DFT results

Calculations on K₅Mn₂Tl₁₁ (Amm2) with PBE yield an a-axis length of 5.745 Å, a b-axis lattice constant of 17.33 Å and a lattice constant c of 12.71 Å.
With r2SCAN, we obtain for Cu₂GaSr (R3̄m) (uniaxially strained by -0.5% along [0001]) an a-axis length of 4.248 Å, a lattice constant c of 15.87 Å, a mass density of 5.712 g/cm3, a mean NN distance of 2.606 Å, a d_min(Cu–first shell) of 2.477 Å and a longest Cu bond length in the first coordination shell of 2.549 Å. In the lab, unstrained Cu2GaSr (R-3m) shows a = 4.271, c = 15.925 Å (diffraction).
With WC, we obtain for CrN₃Ti₂ (P3̄m1) (+6.75% [11̄00]/[0001] shear strain) a density of electronic states g(E) within roughly 0.2 eV on either side of the Fermi level of 0.470 states/eV per atom, a degree of spin polarisation around E_F of 14.81 % and a maximum local spin moment of 2.253 μB.
With PBEsol, we obtain for Mn₂Ta (P6₃/mmc) ((101̄0)-plane biaxial strain: -3%, cell clamped out of plane) (remark: doubtful) a magnetic moment of 0.00 μB per atom.